DFT results

SCAN predicts that SbNbCl<sub>4</sub>I<sub>4</sub> (Pmmm, #47) (remark: doubtful: it includes the strain energy of another functional's geometry) has an energy relative to the Imm2 order of 48.47 meV/atom.

PBEsol gives rhombohedral lanthanum aluminate (R-3c, #167) (+2% (0001) biaxial strain, out-of-plane dimension fixed) a mean in-plane stress, positive in tension of 8.891 GPa.

PET-OMat-S (machine-learned potential) predicts that RuCoSi<sub>2</sub> (P2<sub>1</sub>, #4) has a volume of 12 Å³/atom.

PBE gives Sr<sub>2</sub>IrO<sub>4</sub> (distrontium iridium tetroxide) (I4/mmm, #139) (at p = 3 GPa) a density of states within about 0.2 eV of the Fermi level of 0.536 states/eV per atom.

LDA predicts that MgCu2-type ScAl<sub>2</sub> (+1.5% (001) biaxial strain) has a volume of 18 Å³/atom.

PBEsol gives Ba<sub>2</sub>TiZrO<sub>6</sub> (P4/mmm, #123) a shear modulus (Hill average) of 105.4 GPa, a Young's modulus (Hill average) of 261.7 GPa, an elastic constant C11 of 320.5 GPa, an elastic constant C12 of 91.90 GPa and an elastic constant C13 of 92.56 GPa.

PBEsol predicts that beta-tin Si (I41/amd) has a volume of 15 Å³/atom. Measurements on Si (Fd-3m) find a volume of 20.02 Å³/atom (298 K, diffraction).

vdW-DF-cx gives SrCd (Pm-3m) a calculated band gap of 0.0 eV.